First-principles data

crystal & space group & functional & volume [Å³ per atom] & lab value \\
\hline
Cs$_3$Sn$_2$I$_3$Cl$_4$ & I4/mmm & DFT-HSE06 & 42 & - \\
AgAuF$_8$ & R$\bar{3}$ & DFT-PBE & 14 & - \\
TcSi$_2$ & I4/mmm & DFT-r2SCAN & 13 & - \\
Na$_2$PtIn & F$\bar{4}$3m & DFT-r2SCAN & 20 & - \\
K3CoF6 & P-1 & r2SCAN+U & 15 & - \\
LiBa$_2$NCl$_2$ & R3m & DFT-r2SCAN & 26 & - \\
(SF$_2$)(N$_3$S$_3$F$_3$) & P1 & r2SCAN+rVV10 & 16 & - \\
Li2Ba6Cd2S9 & P-3m1 & r2SCAN+rVV10 & 28 & - \\
Li2TiS3 & C2/m & DFT-r2SCAN & 16 & - \\
K2Cu2GeS4 & P1 & DFT-HSE06 & 22 & - \\
Ag$_2$TeBr$_6$ & R$\bar{3}$ & r2SCAN+D4 & 30 & - \\
CsTi$_2$Cl$_7$ & P2$_1$/m & r2SCAN+rVV10 & 26 & CsTi2Cl7 (P2/c): volume = 26.16 Å³/atom (diffraction) \\